* monoclinic GeSiN2O [#8], -1% uniaxial strain along [100]: PBE+D3 electron band mass 0.46 m_0
* trigonal Cu2MgSiO4 [#164]: MACE-MPA-0 (machine-learned potential) (remark: without LO-TO splitting) highest-frequency Γ mode without LO–TO splitting 732 1/cm
* tetragonal W2MgCaSe8 [#82]: PBEsol mean atomic volume 26.1 Å^3/atom
* tetragonal Al2GaP3 [#119]: rSCAN harmonic mean of the directional hole effective masses 0.315 m_0
* ZrGeO4 [P-4m2]: PBE ΔE_f -2.28 eV/atom
* zinc-blende SiGe [F-43m], at 2 GPa: GW (G0W0@PBE) calculated band gap 0.98 eV [experiment: Si0.5Ge0.5 (alloy, amorphous): optical gap 1.43 eV (film, hydrogenated a-Si,Ge:H, about 50 at.% Ge, magnetron sputtered, Tauc plot)]
* monoclinic Ni3CoSi4 [#6], +2% uniaxial strain along [010]: PBEsol mean atomic volume 11.7 Å^3/atom
* hexagonal ZnZr4GeC2 [#187], -2.4% uniaxial strain along [11-20]: PBE density of states N(E) averaged over approximately E_F ± 0.2 eV 0.549 states/eV per atom, strain-induced change in total energy 5.818 meV atom⁻¹, uniaxial normal stress (compression negative) -4.813 GPa
* monoclinic V2MnCoO7 [#5], +3% uniaxial strain along [010], other dimensions held: PBEsol density of states N(E) averaged over approximately E_F ± 0.4 eV 0.492 states/eV per atom, spin polarization near E_F -52.71 %, largest local magnetic moment (spin contribution) 3.736 μ_B, strain-induced change in total energy 3.968 meV atom⁻¹, uniaxial normal stress (compression negative) 3.858 GPa
* trigonal Te [P3221], -1.6% uniaxial strain along [11-20]: PET-OMat-S (machine-learned potential) (remark: doubtful: it relaxed to a cell whose proportions differ from the given one's by over 8%) mean atomic volume 35.1 Å^3/atom [experiment: unstrained Te (P3121): volume 34.00 Å³/atom (diffraction)]
* SnSSe, sheet, +4.8% biaxial strain in its plane: PBEsol (remark: doubtful) E_vac − E_CBM 5.32 eV
* monoclinic AlIn3Sb2As2 [#5], -1.6% biaxial strain in the (100) plane: r²SCAN a 13.98 angstrom, lattice constant b 6.136 angstrom, length of lattice vector c 6.128 angstrom, density ρ 5.355 g/cc, mean distance to the closest neighbouring atom 2.583 angstrom, shortest In–neighbor distance in the first coordination shell 2.643 angstrom